Simulation summary

According to DFT-r2SCAN, PbIn16Se7S16 (space group Cmm2) has an electronic permittivity by r2SCAN of 5.12. At the DFT-r2SCAN level, KBa$_7$In$_4$Nb$_4$O$_{24}$(210) (space group P-43m) shows a surface energy of 1.3 J/m2. At the DFT-r2SCAN level, Zr$_7$Ga$_4$C$_5$ (space group P-3m1) shows a formation energy of -0.8 eV/atom. At the B3LYP level, AgCu$_{15}$InB$_{15}$S$_{32}$ (space group P-4) shows a density of 3.99 g/cm³ and an energy above competing phases of 88 meV/atom. According to DFT-r2SCAN, the point defect $\mathrm{H_{i}}$ in Ti$_2$TaN$_3$ (space group P6$_3$/mmc) has a binding energy of one added H atom of -1.00 eV, a volume that one added H atom takes up of 2.9 Å³ and a change of the cell's net moment with one H atom added of 0.00 μB. At the DFT-r2SCAN level, Rb3ScTeO6 (space group R-3c, #167) shows a formation energy of -2.1 eV/atom. According to DFT-r2SCAN, Ga16Ge15As8Te8 (space group P3m1) has a density of 5.14 g/cm³, an energy above competing phases of 102 meV/atom, a cohesive energy of 3.28 eV/atom and a states at Fermi level of 0.01 per eV per atom. At the DFT-r2SCAN level, Na$_2$Ta$_8$C$_9$ (space group R-3m) shows a formation energy of -0.5 eV/atom. According to DFT-r2SCAN, ZrIr$_2$Zn(110) (space group Fm-3m) has a work function of 4.5 eV. According to r2SCAN+rVV10, Pd$_2$CuAg(102) (space group P4/mmm) has a surface energy of 1.8 J/m2. According to DFT-r2SCAN, Cu4Be (space group P21/m) (no spin) has a density of 8.09 g/cm³ and a states at Fermi level of 0.293 per eV per atom. According to r2SCAN+rVV10, YPS$_4$ (space group I4$_1$/acd) has a bulk modulus of 48 GPa. At the r2SCAN+rVV10 level, CsScTeSe (space group P6$_3$mc) shows a formation energy of -1.7 eV/atom. According to r2SCAN+rVV10, ordered Hg$_{0.5}$Zn$_{0.5}$Se (space group I-42d) has a density of 6.92 g/cm³, an energy above competing phases of 17 meV/atom and a cohesive energy of 2.48 eV/atom. At the r2SCAN+U level, Ni$_3$MnO$_5$ (space group C2/m) shows a volume of 10 Å³/atom. According to DFT-r2SCAN, Hf3RhB4 (space group Pmmm) has a net magnetic moment of 0.0 μB/atom. At the DFT-r2SCAN level, LuPuO$_4$ (space group I4$_1$/amd) shows a formation energy of -3.5 eV/atom. According to DFT-r2SCAN, CaRhSi (space group Pnma) has a formation energy of -0.8 eV/atom. At the DFT-r2SCAN level, the (133) surface of Ti3AlGeSi4 (space group Cmc21) (slab: large) shows an adsorption energy of OH by r2SCAN of -1.70 eV. At the the study of a defect (r2SCAN, against HSE06's band edges) level, the point defect $\mathrm{Ga_{Ge}}$ in monoclinic Cu$_2$GeS$_3$ shows a defect's formation energy in mid-gap, under the growth that favours it of 0.21 eV. According to r2SCANh, Ga$_{15}$AlSn$_7$SiO$_{40}$ (space group Pm) has a calculated band gap of 4.0 eV. At the the study of a defect (r2SCAN, against HSE06's band edges) level, the point defect $\mathrm{H_{i}}$ in Ga$_3$O$_4$F (space group Pnnm) shows a defect's formation energy in mid-gap, under the growth that favours it of -0.16 eV. At the DFT-r2SCAN level, Mn$_3$Rh$_2$AuHg$_2$ (space group Pmm2) shows a net magnetic moment of 0.0 μB/atom. At the DFT-r2SCAN level, PtSbAs(101) (space group Pnma) shows a surface energy of 0.8 J/m2. According to DFT-r2SCAN, LaMgB5O10 (space group P21/c) has a volume of 9 Å³/atom. In experiments on it, the volume is 9.40 Å³/atom (diffraction). At the DFT-r2SCAN level, Ti2BO (space group P-6m2) shows a volume of 10 Å³/atom. At the DFT-r2SCAN level, the (010) surface of Zr3Fe2Ge2Si (space group Cmcm) shows a work function of 3.7 eV. According to DFT-r2SCAN, Ag$_2$CdSiS$_4$ (space group I-42m) has a bulk modulus of 64 GPa. According to DFT-HSE06, BaNb2O6 (space group P-3) has a calculated least direct gap of 5.62 eV, a calculated band gap with spin-orbit coupling of 5.41 eV, a density of 4.95 g/cm³ and an energy above competing phases of -66 meV/atom. In the lab, BaNb2O6 (phase not stated) shows a density of 5.44 g/cm³. In the lab, BaNb2O6 (C2221) shows a band gap of 3.84 eV (powder, diffuse reflectance). According to PET-OMat corrected by r2SCAN+U, by classical dynamics, CuTiO3 (space group P-1) has an activation energy of O's diffusion with 2% of its sites empty, in dynamics under a potential corrected by DFT of 0.86 eV, a log10 of O's tracer diffusion coefficient (or its upper limit) at 1200 K with 2% of its sites empty, in dynamics under a potential corrected by DFT of -7.95 cm²/s and a log ionic conductivity of O (or its upper limit) at 1200 K with 2% of its sites empty of -2.32 log₁₀ of S/cm. According to DFT-r2SCAN, Zr$_5$In$_7$Ga$_5$Sn$_3$ (space group I4/m) has a bulk modulus of 89 GPa. According to r2SCAN+U, Y$_2$MoO$_6$ (space group C2) has a volume of 13 Å³/atom. As measured, Y2MoO6 (C2/c) has a volume of 12.70 Å³/atom (diffraction).